* uvarovite (Ca₃Cr₂Si₃O₁₂): r2SCAN+U, Reuss's bound at 300 K bulk modulus 155 GPa; vs observed: bulk modulus 165.2 GPa (uvarovite)
* spinel ZnCr₂S₄: vdW-DF3-opt2 bulk modulus 92 GPa; vs observed: bulk modulus 96 GPa (300 K, synchrotron powder XRD in a diamond anvil cell with helium)
* cubic Laves phase LaAl2 [Fd-3m]: PBE bulk modulus 67 GPa; vs observed: bulk modulus 69 GPa
* CaZn2 [Imma]: HSEsol bulk modulus 48 GPa
* Mg₁₀Si₃O₁₄(OH)₄ [Pnn2, No. 34]: LAK bulk modulus 155 GPa; vs observed: Mg10Si3O14(OH)4 (superhydrous B, Pnnm): bulk modulus 153.83 GPa (Hill average of single-crystal elastic constants)
* delafossite CuCrO₂: BLYP, Reuss's bound, as under hydrostatic pressure bulk modulus 130 GPa; vs observed: bulk modulus 156 GPa (delafossite, rhombohedral, powder, high-pressure XRD)
* Ti₃GeC₂ MAX phase: r2SCAN+D3 bulk modulus 195 GPa; vs observed: bulk modulus 186 GPa (300 K, ultrasonic pulse echo)
* cubic Hf3N4 [I-43d]: vdW-DF2 bulk modulus 129 GPa; vs observed: bulk modulus 227 GPa (cubic (c-Hf3N4))
* B1 SrSe: rVV10 bulk modulus 44 GPa; vs observed: bulk modulus 46.7 GPa (298 K, isothermal)
* NaSi3BO8 [P-1]: PET-MAD, Reuss's bound at 300 K, on a structure that the potential relaxed and DFT didn't bulk modulus 64 GPa; vs observed: bulk modulus 69 GPa (reedmergnerite, single crystal, high-pressure X-ray diffraction)
* rock salt MgS [Fm3̄m, No. 225]: PBE bulk modulus 74 GPa; vs observed: bulk modulus 78.9 GPa
* Sr(NO₃)₂ [Pa3̄, No. 205]: MS2 bulk modulus 35 GPa; vs observed: bulk modulus 33.66 GPa (293 K, from ultrasonic elastic constants)
* AlB2-type MgB₂: PET-OMAD, Reuss's bound at 300 K, on a structure that the potential relaxed and DFT didn't bulk modulus 147 GPa; vs observed: bulk modulus 147.2 GPa
* brucite Mg(OH)2 [P-3m1]: r2SCAN+D4 bulk modulus 58 GPa; vs observed: bulk modulus 36.7 GPa (brucite (CdI2-type, trigonal), single crystal, 300 K, Brillouin spectroscopy)
* zinc blende ZnTe: OFR2 bulk modulus 49 GPa; vs observed: bulk modulus 51 GPa
* Ca₂N [R3̄m, No. 166]: BLYP bulk modulus 33 GPa; vs observed: bulk modulus 48.9 GPa (powder, synchrotron XRD in a diamond anvil cell without pressure medium)